rhombohedral ScIn₃O₆ [R3, No. 146] by r²SCAN → bulk modulus K 180 GPa
triclinic Hf₆Zr₄SnO₂₁ [P-1, No. 2] by r²SCAN → bulk modulus K 168 GPa
tetragonal V₇Ru₅Pd₄ [P4mm, No. 99] by r²SCAN → bulk modulus K 206 GPa
CuUO3Cl [Imma] by r2SCAN+rVV10 → bulk modulus K 64 GPa
NiTe2 [Pa-3] by r²SCAN → bulk modulus K 50 GPa [experiment: NiTe2 (P-3m1): bulk modulus 53.3 GPa (synchrotron powder XRD at room temperature)]
tetragonal TiNi₂Pd [P4/mmm, No. 123] by r²SCAN → bulk modulus K 207 GPa
AsTe3 [P-1] by r2SCAN+rVV10 → bulk modulus K 19 GPa
hexagonal Y₄Ni₁₇Ru₃ [P-62m, No. 189] by r²SCAN → bulk modulus K 158 GPa
monoclinic Zr₆ON₅ [C2/m, No. 12] by r²SCAN → bulk modulus K 248 GPa
monoclinic Pd₁₁Ag₂₄As [Cm, No. 8] by r²SCAN → bulk modulus K 121 GPa
cubic Ti₃SnO [Pm-3m, No. 221] by r2SCAN+rVV10 → bulk modulus K 143 GPa
hexagonal Fe₆Ge₂B [P-62m, No. 189] by r²SCAN → bulk modulus K 180 GPa
tetragonal Mn₂TiO₆ [P4₂/mnm, No. 136] by r2SCAN+U → bulk modulus K 241 GPa
RbCuMo2O8 [P-3] by r²SCAN → bulk modulus K 19 GPa
BaPdSnS4 [I4/mcm] by r²SCAN → bulk modulus K 30 GPa
ZrSn2O4 [P21/c] by r2SCAN+rVV10 → bulk modulus K 63 GPa
monoclinic MnTi₃O₈ [P2/m, No. 10] by r2SCAN+U → bulk modulus K 235 GPa
monoclinic copper(I) perrhenate (CuReO₄) [P2₁/c, No. 14] by r2SCAN+U → bulk modulus K 55 GPa [experiment: CuReO4 (I41cd): bulk modulus 26 GPa (295 K, synchrotron X-ray diffraction in a diamond anvil cell with helium)]
cubic Cs₆CdCl₈ [Fm-3m, No. 225] by r2SCAN+rVV10 → bulk modulus K 16 GPa
CdCoS2 [I-42d] by r2SCAN+rVV10 → bulk modulus K 69 GPa
cubic ScHfRu₂ [Fm-3m, No. 225] by r²SCAN → bulk modulus K 185 GPa
tetragonal TlAgZnGeS₄ [I-4, No. 82] by r2SCAN+rVV10 → bulk modulus K 49 GPa
rhombohedral LuHf₂Re₆ [R-3m, No. 166] by r²SCAN → bulk modulus K 259 GPa
cubic BaNbF₇ [Pa-3, No. 205] by GGA-PBEsol → bulk modulus K 47 GPa